Computed values

CaAl2As2 (R-3m) was studied in r²SCAN, where its modulus of rigidity (G) equals 44 GPa and its Young's modulus E equals 108 GPa.

eta-AuSn4 (Ccce) was studied in r²SCAN, where its modulus of rigidity (G) equals 14 GPa and its Young's modulus E equals 40 GPa. Experiment gives AuSn4 (phase not stated) a Young's modulus of 71 GPa (resonance).

Within GGA-PBEsol, Sc7Ru2Te2 (Imm2) is found to have a modulus of rigidity (G) of 39 GPa and a Young's modulus E of 102 GPa.

Mg2ZnO3 (P-3m1) was studied in r²SCAN+rVV10, where its modulus of rigidity (G) equals 107 GPa and its Young's modulus E equals 269 GPa.

LaVN3 (P2_1/c) was studied in r²SCAN, where its modulus of rigidity (G) equals 45 GPa and its Young's modulus E equals 116 GPa.

Within r²SCAN+rVV10, Li3MgGe (Cmcm) is found to have a modulus of rigidity (G) of 27 GPa and a Young's modulus E of 65 GPa.

Within r²SCAN+rVV10, CuIn2AsTe2 (Imm2) is found to have a modulus of rigidity (G) of 22 GPa and a Young's modulus E of 57 GPa.

Zr3Rh (I-42m) was studied in r²SCAN, where its modulus of rigidity (G) equals 18 GPa and its Young's modulus E equals 50 GPa.

CdSb2 (P-3m1) was studied in r²SCAN+D4, where its modulus of rigidity (G) equals 20 GPa and its Young's modulus E equals 54 GPa.

Within r²SCAN, BiGeSbO6 (P312) is found to have a modulus of rigidity (G) of 75 GPa and a Young's modulus E of 193 GPa.

In3Se4 (Fd-3m) was studied in r²SCAN+rVV10, where its modulus of rigidity (G) equals 9 GPa and its Young's modulus E equals 25 GPa.

Within r²SCAN+rVV10, Sb4(P2Se6)3 (P2_1/c) is found to have a modulus of rigidity (G) of 13 GPa and a Young's modulus E of 33 GPa.

WC-type NbN (P-6m2) was studied in r²SCAN, where its modulus of rigidity (G) equals 225 GPa and its Young's modulus E equals 551 GPa. When NbN (hexagonal epsilon, P63/mmc) is measured, the shear modulus is 201 GPa (ceramic, 300 K, ultrasonic measurements). When NbN (ε, hexagonal, P63/mmc) is measured, the Young's modulus is 480 GPa.

Within r²SCAN, TlYP2Se6 (P2_1) is found to have a modulus of rigidity (G) of 13 GPa and a Young's modulus E of 33 GPa.

2H delafossite AgCoO2 was studied in r²SCAN+U, where its modulus of rigidity (G) equals 60 GPa and its Young's modulus E equals 162 GPa.

LiCaP (Pnma) was studied in r²SCAN, where its modulus of rigidity (G) equals 40 GPa and its Young's modulus E equals 95 GPa.

rock-salt TiC (Fm-3m) was studied in r²SCAN, where its modulus of rigidity (G) equals 193 GPa and its Young's modulus E equals 466 GPa. When TiC (Fm-3m) is measured, the shear modulus is 186 GPa (single crystal, 298 K, carbon-deficient, C/Ti 0.91) and the Young's modulus is 430 GPa (rocksalt).

Within r²SCAN+rVV10, Au12HgSn6 (R-3) is found to have a modulus of rigidity (G) of 19 GPa and a Young's modulus E of 54 GPa.

Within r²SCAN, CrMn4Co10Ga5 (R-3m) is found to have a modulus of rigidity (G) of 97 GPa and a Young's modulus E of 249 GPa.

K2AuSb (Cmcm) was studied in r²SCAN, where its modulus of rigidity (G) equals 9 GPa and its Young's modulus E equals 23 GPa.

NdMnO4 (I41/amd) was studied in r²SCAN+U, where its modulus of rigidity (G) equals 40 GPa and its Young's modulus E equals 110 GPa.

Within r²SCAN, Mo2O3 (R-3c) is found to have a modulus of rigidity (G) of 169 GPa and a Young's modulus E of 425 GPa.

MnV2O5 (Cmcm) was studied in r²SCAN, where its modulus of rigidity (G) equals 66 GPa and its Young's modulus E equals 176 GPa.

Within r²SCAN, AgPtO2 (P2/m) is found to have a modulus of rigidity (G) of 37 GPa and a Young's modulus E of 101 GPa.

langbeinite-type Cs2Ca2Be3F12 was studied in r²SCAN, where its modulus of rigidity (G) equals 19 GPa and its Young's modulus E equals 47 GPa.

Li2HgSnSe4 (I-42m) was studied in r²SCAN+rVV10, where its modulus of rigidity (G) equals 14 GPa and its Young's modulus E equals 37 GPa.

Within r²SCAN+rVV10, Li2Sn2Se3 (R-3m) is found to have a modulus of rigidity (G) of 27 GPa and a Young's modulus E of 67 GPa.

Within r²SCAN, Pm2Mg3Hg3 (R3m) is found to have a modulus of rigidity (G) of 26 GPa and a Young's modulus E of 68 GPa.

CaMgFe2Ti4O12 (Immm) was studied in r²SCAN+U, where its modulus of rigidity (G) equals 118 GPa and its Young's modulus E equals 299 GPa.

Within r²SCAN, Na2In3Ge (Cm) is found to have a modulus of rigidity (G) of 16 GPa and a Young's modulus E of 41 GPa.

Within r²SCAN, WTe3O12 (P-1) is found to have a modulus of rigidity (G) of 114 GPa and a Young's modulus E of 248 GPa.

Within r²SCAN, MnFe6Ge (Cmmm) is found to have a modulus of rigidity (G) of 65 GPa and a Young's modulus E of 169 GPa.